DFT results

formula  symmetry  case  theory  remark  result  observed
zinc-blende GaP  F-43m  -  r2SCAN+rVV10  no self-trapped carrier was found  self-trapping energy E_ST for electrons 0.00 eV; E_ST (electron localised on a metal or metalloid) 0.00 eV  -
NdSb  Fm-3m  -  r2SCAN+rVV10  -  average energy of a set of vacancies 3.23 eV  -
Hg3TeI4  I-4m2  -  r2SCAN+rVV10  -  net magnetic moment μ 0.00 μB/atom  -
Ti3O4  I4/mmm  -  r2SCAN  -  net magnetic moment μ 0.00 μB/atom  -
(001)-oriented Hf4N5 surface  I4/m  -  r2SCAN  -  H2 adsorption energy ΔE_ads in the molecular state from r2SCAN -0.12 eV  -
MgZr8  Cmcm  (061) surface  PBEsol  -  surface energy γ 1.66 J m-2  -
(20-1)-oriented AgAuSe surface  C2/m  -  r2SCAN  -  WF 5.04 eV  -
(001)-oriented Hg3BeTe4 surface  I-42m  against: water  band alignment (HSE06, as a correction to r2SCAN+rVV10)  about 0.5 eV more on a face of like energy  depth of the valence band edge below the water oxidation level at pH 7 with the HSE06 hybrid functional -0.24 eV  -
Nd2CuIn3  P3m1  -  r2SCAN  4f moments left out  net magnetic moment μ 0.00 μB/atom  -
Nb5W4  I4/mmm  -  r2SCAN  67% if the elements aren't told apart  proportion of the equilibrium particle surface occupied by the dominant facet type 40 %  -
Sc2TaN3  Pnma  -  r2SCAN  -  net magnetic moment μ 0.00 μB/atom  -
(111)-oriented MgCu4Sn surface  F-43m  -  r2SCAN  -  surface energy γ 1.41 J m-2  -
(101)-oriented Ta5Ge3 surface  I4/mcm  -  r2SCAN  -  surface energy γ 1.91 J m-2  -
Hf2NiAl3  R-3m  -  r2SCAN  -  volume 16.1 Å³ per atom  -
MnZr(BO3)2  R-3  -  r2SCAN+U, with HSE06's ε∞  -  highest zone-centre vibrational frequency including the LO shift 1392 cm^-1  -
Li3LaPd2  C2/m  -  r2SCAN  -  volume 18.8 Å³ per atom  -
HoIn  Pm-3m  -  derived from r2SCAN, and from the RPA on the lowest face (on RPBE's orbitals, with r2SCAN's relaxation)  -  product of shear modulus and interatomic spacing divided by the surface energy in the random phase approximation 6.08  -
(100)-oriented CaNi3Sb2 surface  C2/m  -  PET-MAD  -  non-dissociative H2 adsorption energy for structures optimised and evaluated with a machine-learning interatomic potential -0.31 eV  -
(231)-oriented NiIr4 surface  I4/m  -  r2SCAN  -  WF 5.14 eV  -
SrCaRu2O6  Pmc21  -  r2SCAN  -  heat of formation -2.05 eV per atom  -
(100)-oriented Cu3Ru4O12 surface  Im-3  -  the study of adsorption in BEEF-vdW (on RPBE's structures)  -  standard deviation of the oxygen adsorption energy over the BEEF-vdW ensemble 0.21 eV; Bayesian error estimate for the OOH adsorption energy (BEEF-vdW) 0.34 eV; BEEF-vdW ensemble uncertainty in the adsorption energy difference between O and OOH 0.19 eV  -
RhSn3  Cmce  (100) surface  r2SCAN  on (100), next to Sn  kinetic barrier to dissociative adsorption of H2 gas with the r2SCAN meta-GGA 0.763 eV; E_ads(dissociated H2, adjacent fragments, r2SCAN) 0.31 eV; r2SCAN TS energy for H2 dissociation relative to the gas-phase molecule and clean surface 0.76 eV  -
Ge3As2Te6  R-3m  -  r2SCAN+rVV10  -  elongation of the Wulff shape 1; flatness of the equilibrium crystal shape 1.9; proportion of the equilibrium particle surface occupied by the dominant facet type 49 %; Wulff-averaged surface energy 0.27 J m-2; formation energy of a 5 nm nanoparticle 0.057 eV per atom; sphericity of the equilibrium crystal shape 0.84  -
CaNb2O4  Pbcm  -  r2SCANh  -  net magnetic moment μ 0.00 μB/atom  -
(311)-oriented Ba2LaPaO6 surface  Fm-3m  -  r2SCAN  perhaps lowered by a distortion  surface energy γ 0.86 J m-2  -
Ag4(SO4)Te  P213  -  r2SCAN  -  elastic shear modulus 16 GPa; Young's modulus 43 GPa  -
CeNi2As2  I4/mmm  (001) surface, slab: large  RPBE  -  hydrogen adsorption energy calculated with the RPBE functional 0.275 eV  -
PbHgO2  R-3m  -  vdW-DF-cx  -  net magnetic moment μ 0.00 μB/atom  -
FeIrO4  Cmmm  (010) surface  RPBE  -  *OH adsorption energy ΔE from RPBE 1.26 eV  -
Cu2MgGeTe4  I-42m  -  HSEsol  -  calculated minimum direct band gap 1.03 eV; mass per unit volume 5.50 g/cc; ΔE vs. competing phases 6 meV/atom  -
Rh6Sn5B2  P-62m  -  r2SCAN  -  volume 16.2 Å³ per atom  volume = 15.92 Å³/atom (diffraction)
Be16OSe8S7  I-42m  -  r2SCANh  -  volume 15.1 Å³ per atom  -